We ran MACE-MPA-0 (machine-learned potential) on CrSn4 (Im-3m) (on the lattice of CrAl4) (remark: without LO-TO splitting) and found that its highest Γ-point phonon frequency is 446 cm⁻¹. We ran PBEsol on TaGaAl₂ (No. 139) (remark: without LO-TO splitting) and found that its highest Γ-point phonon frequency is 365 cm⁻¹. When ordered In₀.₂₅Ga₀.₅Al₀.₂₅P (No. 111) (-0.5% (001) biaxial strain) is calculated with PBEsol (remark: without LO-TO splitting), the highest Γ-point phonon frequency is 425 cm⁻¹. When BaNiCuSi (P-6m2) is calculated with PET-OMat-S (machine-learned potential) (remark: without LO-TO splitting), the highest Γ-point phonon frequency is 321 cm⁻¹. When CuAgCoBr4 (I-4) is calculated with PBEsol (remark: without LO-TO splitting), the highest Γ-point phonon frequency is 240 cm⁻¹. When K4SeSO6 (P3m1) (-3% biaxial strain in the (0001) plane, other dimensions held) is calculated with r²SCAN+D3(BJ) (remark: without LO-TO splitting), the highest Γ-point phonon frequency is 991 cm⁻¹. When calcite calcium carbonate (No. 167) (at 5 gigapascals) is calculated with PBEsol (remark: without LO-TO splitting), the highest Γ-point phonon frequency is 1461 cm⁻¹. When CaCO3 (calcite, R-3c) is measured, the highest zone-centre phonon is 1440 cm⁻¹ (powder, film, micro-Raman). We ran PBEsol on ordered Mg₀.₇₅Zn₀.₂₅O (No. 12) (at 4.5 gigapascals) (remark: without LO-TO splitting) and found that its highest Γ-point phonon frequency is 567 cm⁻¹.